We ran hybrid DFT (HSE06) on Sc4InBN6 (P3m1) and found that its calculated E_gap is 1.7 eV.
When lanthanum chromium germanide (LaCrGe3) (P63/mmc) (-3% (0001) biaxial strain) is calculated with r2SCAN+rVV10, the calculated E_gap is 0.0 eV. When unstrained LaCrGe3 (hexagonal, P63/mmc) is measured, the band gap is 0 eV (metallic, no gap).
We ran DFT (LDA) on GaB2P3 (I-4m2) and found that its calculated E_gap is 0.3 eV.
When Al3PAs2 (I-4m2) is calculated with DFT (LDA), the calculated E_gap is 1.3 eV.
When lithium silver chloride (LiAg3Cl4) (P-43m) is calculated with hybrid DFT (HSE06), the calculated E_gap is 3.4 eV.
We ran HSE06@PBE on lanthanum lutetium oxide (LaLuO3) (P3m1) (-0.75% (0001) biaxial strain) and found that its calculated E_gap is 6.1 eV. Measurements on unstrained LaLuO3 (perovskite, Pnma) find an optical gap of 5.6 eV.
When yttrium indium nitride (YInN2) (P21/m) is calculated with DFT (LDA), the calculated E_gap is 0.7 eV.
We ran DFT-PBEsol on Sb4PAs3 (Pmm2) (lattice fixed to that of In4PAs3) and found that its calculated E_gap is 0.0 eV.
When β-Zr2N2S is calculated with hybrid DFT (HSE06), the calculated E_gap is 1.5 eV. As measured, Zr2N2S (P63/mmc) has an optical gap of 2.9 eV (film, nanostructure, 99 nm, ellipsometry).
We ran hybrid DFT (HSE06) on scandium gallium nitride (Sc2GaN3) (I4/mmm) and found that its calculated E_gap is 1.5 eV.
We ran DFT (LDA) on ordered InSe0.5S0.5 (P-6m2) (under uniaxial strain of -1.5% in the [11-20] direction) and found that its calculated E_gap is 0.4 eV.
We ran DFT (r2SCAN) on In2GaTe2Se (Immm) (+3% uniaxial strain along [010]) and found that its calculated E_gap is 0.0 eV.
We ran PBE+rVV10L on PbSiN2 (P3m1) (+1% biaxial strain in the (0001) plane, other dimensions held) and found that its calculated E_gap is 0.9 eV.
We ran DFT-PBE on GeSiCSn (P3m1) (under uniaxial strain of -1.6% in the [11-20] direction) and found that its calculated E_gap is 0.0 eV.
When K4Ag2AsBi (Amm2) (-1.5% (001) biaxial strain) is calculated with DFT (LDA), the calculated E_gap is 1.0 eV.
We ran DFT (LDA) on ordered Si1.5Ge0.5C (Cm) (-2.4% (001) biaxial strain) and found that its calculated E_gap is 0.0 eV.
We ran DFT (LDA) on lead gallium tantalum nitride (Pb2GaTaN4) (P4mm) (pressure: 3 GPa) and found that its calculated E_gap is 0.5 eV.
We ran DFT-PBE on tin germanide (SnGe2) (P-6m2) (-1% (0001) biaxial strain) and found that its calculated E_gap is 0.0 eV.
When cadmium tin magnesium oxide (Cd2SnMgO4) (Pmm2) (+1.6% (001) biaxial strain) is calculated with PBE0@PBE, the calculated E_gap is 2.3 eV.
We ran DFT (LDA) on BaSrTi2O6 (Amm2) and found that its calculated E_gap is 1.9 eV. Experiment gives Ba0.5Sr0.5TiO3 (alloy, Pm-3m) an optical gap of 3.96 eV (film).
We ran PBEsol+U on Pb2MoO5 (C2/m) (+2% uniaxial strain along [100]) and found that its calculated E_gap is 2.8 eV. Experiment gives unstrained Pb2MoO5 (C2/m) a band gap of 4.25 eV (single crystal, optical absorption edge).
We ran mBJ on lanthanum bismuth aluminum oxide (LaBi5Al2O12) (Cm) and found that its calculated E_gap is 3.6 eV.
When zinc-blende AlP (biaxially strained by +1.6% in the (110) plane, cell otherwise fixed) is calculated with GLLB-SC, the calculated E_gap is 2.8 eV. In the lab, unstrained AlP (F-43m) shows a band gap of 2.45 eV (300 K).
We ran AM05 on ordered Nb0.5Ta0.5 (P4/mmm) (lattice fixed to that of HfTa) and found that its calculated E_gap is 0.0 eV.
When Al3B5C (Amm2) (-1.5% (001) biaxial strain) is calculated with DFT (LDA), the calculated E_gap is 0.0 eV.
We ran DFT-PBEsol on rubidium manganese selenide (Rb2MnSe2) (Ibam) and found that its calculated E_gap is 1.1 eV.
When Hf2CN (P2/m) is calculated with optB88-vdW, the calculated E_gap is 0.0 eV.
When potassium sodium oxide (KNaO) (F-43m) is calculated with GW (G0W0 from PBE), the calculated E_gap is 3.1 eV.
When titanium vanadium silicide (Ti3VSi8) (Amm2) (-2.4% (001) biaxial strain) is calculated with DFT (LDA), the calculated E_gap is 0.0 eV.
When ruthenium niobium oxide (RuNbO4) (Cmmm) (pressure: 5 GPa) is calculated with BLYP, the calculated E_gap is 0.0 eV.
We ran DFT (LDA) on copper tantalum selenide (Cu3TaSe4) (P-43m) and found that its calculated E_gap is 1.6 eV. In the lab, it shows a band gap of 2.43 eV (powder, optical absorption).
We ran DFT-PBE on intermetallic CoAgAl (P3m1) (+1.6% (0001) biaxial strain) and found that its calculated E_gap is 0.0 eV.